[HSE] ilmenite-type TiSnO3: theoretical energy band gap = 2.0 eV [measured: band gap 1.82 eV (powder, diffuse reflectance)]
[anisotropic Eliashberg theory in PBEsol] LaRuGeO [P4/nmm]: anisotropic Eliashberg Tc = 3.8 K
[GGA-PBE] HfTcP [Pnma]: volume per atom = 15 A^3/atom
[r²SCAN] P4 S1 Zr4 [I4/m, tetragonal]: density ρ = 4.80 g/cc, formation energy ΔEcp relative to the most competing phases = 61 meV atom⁻¹, cohesive energy = 5.83 eV/atom, density of states at the Fermi level = 0.29 per eV per atom
[HSE] Cs1 O6 Te1 V1 [C2, monoclinic]: theoretical energy band gap = 2.5 eV
[a learned potential, at 300 K with vibrations, on a structure that the potential relaxed and DFT didn't] Ca4 Ge6 Ni7 [Im-3m, cubic]: MLIP atomic volume at 300 K with phonon contributions = 16.50 A^3/atom
[r²SCAN] Ag5 Au3 S4 [R-3m, rhombohedral], gap: HSE06, wavelength: 800, thickness: 500: theoretical Kane parameter Ep for the transition across the lowest direct bandgap = 0.00 eV
[r²SCAN] Al1 Cs2 H5 [P4/mmm, tetragonal]: density ρ = 3.11 g/cc, formation energy ΔEcp relative to the most competing phases = 9 meV atom⁻¹, cohesive energy = 2.40 eV/atom